First-principles data

Cd3HgS4 in P-43m | GGA-PBEsol | transverse speed of sound in a polycrystal 1.750 km/s | elastic Debye temperature 201.0 K
PtS in P42/mmc, -3% biaxial strain in the (001) plane | GGA-PBEsol | transverse speed of sound in a polycrystal 1.739 km/s | elastic Debye temperature 225.4 K
ordered Ga<sub>0.5</sub>Al<sub>0.5</sub>P in P3m1, trigonal, under uniaxial strain of +1% in the [0001] direction | GGA-PBEsol | transverse speed of sound in a polycrystal 3.854 km/s | elastic Debye temperature 466.5 K
alpha-germanium telluride, ε<sub>biax</sub> = +2% in the (0001) plane | GGA-PBEsol | transverse speed of sound in a polycrystal 1.915 km/s | elastic Debye temperature 211.8 K; vs experiment: unstrained GeTe (rhombohedral, R3m): transverse speed of sound 1.959 km/s (ceramic, 300 K, ultrasonic flaw detector), Debye temperature 215.3 K (ceramic, 300 K, from elastic constants, derived from ultrasonic sound velocities)
HI<sub>3</sub>Li<sub>4</sub> in Pm-3m, cubic | vdW-DF-cx | transverse speed of sound in a polycrystal 2.174 km/s | elastic Debye temperature 246.1 K
IrRh in P4/mmm, tetragonal | PET-OMAD-S (machine-learned potential) | transverse speed of sound in a polycrystal 3.489 km/s | elastic Debye temperature 480.3 K
CuRh in P4/mmm | GGA-PBE | transverse speed of sound in a polycrystal 2.284 km/s | elastic Debye temperature 323.3 K
CdHgSe2 in P-4m2 | LDA | transverse speed of sound in a polycrystal 1.471 km/s | elastic Debye temperature 163.3 K